r²SCAN run on Li2CeMnS4 (Imma, orthorhombic) finished: minimum Li–S interatomic distance = 2.60 Å, minimum Mn–S interatomic distance = 2.61 Å, minimum Ce–S interatomic distance = 2.67 Å
r²SCAN+U shifted to the HSE06 gap run on Ba4Fe3MoO12 (P4/mmm, tetragonal) finished: long-wavelength refractive index = 2.64, ε_inf = 6.98, 589 nm refractive index = 2.35, optical anisotropy Δn in the long-wavelength limit = 0.310, birefringence (λ = 589 nm) = 0.322, photon energy at which the direct absorption coefficient reaches 1 μm⁻¹ = 1.41 eV
r²SCAN run on Ta3Nb4Mo4 (C2/m, monoclinic) finished: average partial charge on tantalum by Bader partitioning = 0.15 e, average partial charge on niobium by Bader partitioning = 0.34 e, average partial charge on molybdenum by Bader partitioning = -0.46 e
r²SCAN run on VFe4Ga3 (Fmmm) finished: cell volume per atom = 12.4 Å³/atom
r²SCAN+rVV10 run on In4SnSe7 (Pmn21, orthorhombic) finished: zz component of the Sn electric-field-gradient tensor in its principal axis system = -13.8 ×10²¹ V/m², (V_xx − V_yy)/V_zz at the Sn site = 0.48
r²SCAN+rVV10 run on Ag4PbCl6 (Cm, monoclinic) finished: calculated direct band gap with SOC = 1.69 eV
r²SCAN run on La3Ti2O4N3 (Immm) finished: average Bader volume of La = 18.3 Å^3, average Bader volume of Ti = 6.9 Å^3, average Bader volume of O = 13.0 Å^3, average Bader volume of N = 12.9 Å^3
r²SCAN+rVV10 run on C8H6Br2O2 (P21/c) finished: cell volume per atom = 11.9 Å³/atom
r²SCAN+rVV10 run on NiBi3 (Im-3, cubic) finished: formation energy from the elements = 0.01 eV per atom [experiment: NiBi3 (Pnma): formation enthalpy = -8.001 kJ/mol (298.15 K, solution calorimetry in liquid Bi)]
r²SCAN run on CoPd5 (P-62m, hexagonal) finished: crystallographic density D_x = 11.3 g/cm³
r²SCAN+rVV10 run on Sr3Zn2Bi4 (C2/m, monoclinic) finished: average Bader volume of Sr = 20.8 Å^3, average Bader volume of Zn = 20.1 Å^3, average Bader volume of Bi = 44.6 Å^3
r²SCAN run on CaPdGa (P-62m) finished: C_abs/V of a small sphere in water (400–700 nm) = 27 μm²/μm³, C_abs/V of a small sphere in water (700–1350 nm) = 5.3 μm²/μm³
r²SCAN run on YZnPO (R-3m, rhombohedral) finished: pressure derivative of the band gap = 12.4 meV/GPa, calculated change in band gap per unit volumetric strain = -1.34 eV, calculated slope of the minimum direct gap vs. ln(V/V_0) = -1.45 eV, bulk modulus (K) = 108 GPa
r²SCAN run on LaRhPdSn2 (P21/m, monoclinic) finished: crystallographic density D_x = 8.70 g/cm³
r²SCAN run on Bi2PdO4 (P4/ncc) finished: energy separation between the two highest valence bands = 0.00 eV
r²SCAN run on MgZr2Ir2 (P4/mbm, tetragonal) finished: density of states at the Fermi level with spin-orbit coupling = 0.69 per eV per atom, E_coh with spin-orbit coupling = 5.87 eV per atom
r²SCAN+rVV10 shifted to the HSE06 gap run on RbPuSnI6 (P312, trigonal) finished: long-wavelength refractive index = 2.00, ε_inf = 4.00, 589 nm refractive index = 2.09, optical anisotropy Δn in the long-wavelength limit = 0.046, birefringence (λ = 589 nm) = 0.071, photon energy at which the direct absorption coefficient reaches 1 μm⁻¹ = 2.53 eV
r²SCAN run on SrCaCuGe2Si (Fmmm, orthorhombic) finished: product of resistivity and electron mean free path along the least favourable axis = 114 ×10⁻¹⁶ Ω m²
r²SCAN run on Sc3MgCu2 (P4/mmm) finished: width of the energy range where the principal components of Re ε differ in sign = 0.00 eV, mean imaginary dielectric constant ε₂ due to interband transitions at wavelengths of 800 to 2500 nm = 30
r²SCAN run on ScCo4Si2 (P42/mnm) finished: Curie point T_c = 709 K, T_MFA = 1140 K, Weiss temperature = 1140 K, bandwidth of the spin-wave dispersion = 786 meV
r²SCAN+rVV10 run on BaCaAsF (P4/nmm, tetragonal) finished: 2p-projected electron count per F site in the occupied bands = 5.7, VBM-referenced center of mass of the occupied F 2p partial DOS = -4.99 eV
r²SCAN run on YZr2Co3 (P4/mmm, tetragonal) finished: Y 4d PDOS at E_F (states/eV/Y atom) = 0.35, Zr 4d PDOS at E_F (states/eV/Zr atom) = 0.41, Co 3d PDOS at E_F (states/eV/Co atom) = 0.15
r²SCAN+U+rVV10 run on Ni(PF6)2 (P-1, triclinic) finished: ratio of bulk to shear moduli (K/G) = 1.45, v_l = 4.10 km/s, speed of sound (transverse waves) = 2.46 km/s, average sound speed v_avg = 2.72 km/s, Debye temperature θ_D = 367 K, minimum lattice thermal conductivity = 1.0 W m-1 K-1
r²SCAN+rVV10 run on Y4InTe2Se (P2/m, monoclinic) finished: color coordinate L* = 66, a* = -1, b* = 6, C* = 6